First-principles data

Q: What does PET-OMat-S (machine-learned potential) give for BaPt4Mg [F-43m]?
A: The ΔE_f is -0.58 eV per atom.

Task: estimate the PET-MAD-S 1.6+D3(BJ) (machine-learned potential) result for ScClIBr [C2].
Answer: G_Hill 6.77 GPa, modulus of elasticity (Hill average) 17.16 GPa, maximum zone-centre vibrational frequency of the computational cell 319.1 cm⁻¹, formation energy referenced to the C2/m phases of ScClI2 and ScClBr2 3.657 meV atom⁻¹ and Poisson's ratio ν_H in the Hill approximation 0.267

Task: estimate the WC result for NiIn2SnBi [P3m1].
Answer: N(E) within ~0.2 eV of E_F 0.506 states/eV per atom

Q: What does DFT (LDA) give for GeSi6C [R3m] (pressurized to 15 GPa)?
A: The calculated electronic band gap is 0.00 eV.

Q: What does HSE06+D3(BJ) give for NbZnI4 [C2/m]?
A: The lowest ω_opt(Γ) (< 0 if imaginary) is 60.27 cm⁻¹.

Q: What does DFT-r2SCAN give for B2 RuAl [Pm-3m] (+1.5% biaxial strain in the (110) plane) (remark: without LO-TO splitting)?
A: The highest optical phonon frequency at Γ is 327 cm⁻¹.

Task: estimate the HISS result for CdSiN2 [I-42d].
Answer: average volume per atom 11.5 Å³ per atom

Q: What does DFT (LDA) give for ordered Sn0.5Ge0.5Se0.5Te0.5 [Pm] (remark: doubtful: it includes the strain energy of another functional's geometry)?
A: The ΔE_f is -0.23 eV per atom.

Task: estimate the DFT-PBEsol result for Ba3In2O6 [I4/mmm].
Answer: lowest ω_opt(Γ) (< 0 if imaginary) 55.81 cm⁻¹, mean high-frequency relative permittivity 4.788 and directionally averaged long-wavelength refractive index 2.188

Task: estimate the AFQMC result for AlSiO3 [P-31m].
Answer: cohesive energy per atom 6.312 eV per atom

Task: estimate the PET-OMAD-S (machine-learned potential) result for ordered SnS0.125Se0.75Te0.125 [Cmmm].
Answer: lowest ω_opt(Γ) (< 0 if imaginary) 19.74 cm⁻¹

Task: estimate the DFT-HSE06 result for dimanganese nitride [P6_3/mmc] (biaxially strained by +1.2% in the (0001) plane).
Answer: calculated electronic band gap 0.00 eV

Q: What does SevenNet-l3i5 (machine-learned potential) give for InCuSnS3 [P21/m]?
A: The ΔE_f is -0.37 eV per atom.

Q: What does DFT-HSE06 give for Zr5Li [P4/mmm]?
A: The elastic stiffness coefficient c33 is 56.42 GPa, the elastic stiffness coefficient c44 is 47.14 GPa, the Poisson's ratio ν_H in the Hill approximation is 0.257, the polycrystalline longitudinal elastic wave velocity v_l is 4.262 km/s, the transverse elastic wave velocity in the polycrystal is 2.439 km/s and the elastic-constant Debye temperature T_D is 285.9 K.

Experiment gives FePt3 (Pm-3m) an ordered moment of 3.3 μB (for Fe, neutron diffraction).
Q: What does DFT-HSE06 give for isoferroplatinum (FePt3) (remark: not the ground state)?
A: The N(E) within ~0.4 eV of E_F is 0.375 states/eV per atom, the spin polarization ratio near the Fermi energy is -15.96 % and the largest on-site spin moment is 3.852 Bohr magnetons.

Q: What does PBEsol on HSE06 bands + spin-orbit coupling give for ordered Sc0.5In0.25Ga0.25N [Amm2] (-3.6% strain applied along the [100] axis)?
A: The 300 K electron mobility averaged over x, y and z is 638.6 cm2/V·s, the electron mobility μ_e in the loading direction at T = 300 K is 558.8 cm2/V·s, the average electron mobility perpendicular to the stress at 300 K is 678.5 cm2/V·s, the Tr(μ_h)/3 at T = 300 K is 60.00 cm2/V·s, the hole mobility along the stress direction at 300 K is 93.68 cm2/V·s and the average hole mobility perpendicular to the stress at 300 K is 43.16 cm2/V·s.

Task: estimate the DFT-r2SCAN result for Cs2KIrBr6 [Fm-3m].
Answer: electron effective mass m* 0.66 m_e

Task: estimate the DFT-r2SCAN result for Ga2B4As3Sb3 [P3m1] (biaxially strained by +2% in the (0001) plane).
Answer: lattice parameter along the a axis 3.829 Å, lattice constant c 18.44 Å, density ρ 5.480 g/cm³, mean NN distance 2.241 Å, shortest B–neighbor distance in the first coordination shell 2.068 Å and largest B–ligand distance in the first coordination shell 2.331 Å

Task: estimate the DFT-PBEsol result for KBa2SbO [P4/mmm].
Answer: ΔE_f -1.53 eV per atom

Q: What does DFT-HSE06 give for Zn2HgPI3 [Pm]?
A: The calculated direct band gap is 2.298 eV and the harmonic average of the effective mass of holes over crystal directions is 0.534 m_e.

Q: What does r2SCAN+D4 give for Cd5HgTe6 [P3m1] (remark: doubtful: it includes the strain energy of another functional's geometry)?
A: The ΔE_f is -0.47 eV per atom.

Task: estimate the DFT-PBEsol result for Co2NiIn2 [R3m] (remark: without LO-TO splitting).
Answer: highest optical phonon frequency at Γ 225 cm⁻¹

Q: What does DFT (LDA) give for La2SbSe [P4/mmm]?
A: The elastic stiffness coefficient c13 is 16.14 GPa, the elastic stiffness coefficient c33 is 184.9 GPa, the elastic stiffness coefficient c44 is 21.67 GPa, the Poisson's ratio ν_H in the Hill approximation is 0.272, the polycrystalline longitudinal elastic wave velocity v_l is 4.295 km/s and the transverse elastic wave velocity in the polycrystal is 2.405 km/s.

Task: estimate the PET-OMAD-S (machine-learned potential) result for ordered Mg0.25Zn0.75Se0.5Te0.5 [Cm] (remark: without LO-TO splitting).
Answer: highest optical phonon frequency at Γ 275 cm⁻¹

Task: estimate the DFT-r2SCAN result for Hg3SeTe2 [I-4m2] (uniaxially strained by -2.25% along [100], zero transverse strain).
Answer: lowest ω_opt(Γ) (< 0 if imaginary) 11.45 cm⁻¹

Q: What does MACE-MPA-0 (machine-learned potential) give for Ca2PdSn3 [Cm]?
A: The average volume per atom is 25.9 Å³ per atom.

Experiment gives FeGaO3 (orthorhombic Pc2_1n, Pna21) a saturation moment per atom of 0.09 μB (ceramic, 5 K, vibrating sample magnetometry).
Task: estimate the optB86b-vdW result for gallium ferrite [P6_3/mmc] (remark: not the ground state).
Answer: net spin moment 1.01 μ_B/atom

Task: estimate the DFT-PBEsol result for PtPdNi2Si2 [P4mm] (-1.6% uniaxial strain along [001]).
Answer: 300 K lattice-scattering resistivity in the basal plane 9.916 uOhm cm, c-axis electron-phonon resistivity at 300 K 12.22 uOhm cm, λ 0.120 and electron mean free path at 300 K 25.93 nm

Q: What does SevenNet-0 (machine-learned potential) give for Ca4Au4BiSb3 [P-43m]?
A: The lowest ω_opt(Γ) (< 0 if imaginary) is 37.93 cm⁻¹.

Q: What does r2SCAN+D3(BJ) give for Ba2ScAuO6 [Fm-3m] (remark: without LO-TO splitting)?
A: The highest optical phonon frequency at Γ is 727 cm⁻¹.

Q: What does DFT-PBEsol give for ordered Zn0.75Cd0.25O [Pmmm]?
A: The ΔE_f is -1.23 eV per atom.

Task: estimate the DFT-r2SCAN result for Si2GeS6 [Fdd2].
Answer: maximum zone-centre vibrational frequency of the computational cell 597.3 cm⁻¹ and formation energy referenced to the Fdd2 phases of GeS2 and SiS2 -3.731 meV atom⁻¹